Sr4CuFe3O12 (Im-3m)
functional: r2SCAN+U
volume per atom: 11 Å³/atom

Ru(NH3)4(HSO3)2 (P21/c)
functional: r2SCAN+rVV10
volume per atom: 8 Å³/atom
expt.: volume 8.57 Å³/atom (diffraction)

Ni2RhTe2 (P21/m)
functional: DFT (r2SCAN)
volume per atom: 18 Å³/atom

KSF5 (Cc)
functional: DFT (r2SCAN)
volume per atom: 15 Å³/atom

La6Mg23 (Fm-3m)
functional: DFT (r2SCAN)
volume per atom: 27 Å³/atom

Bi4O4Se3 (Amm2)
functional: DFT (r2SCAN)
volume per atom: 20 Å³/atom

VCr2B4 (Immm)
functional: DFT (r2SCAN)
volume per atom: 8 Å³/atom

Cs2UBr6 (Fm-3m)
functional: r2SCAN+U
volume per atom: 39 Å³/atom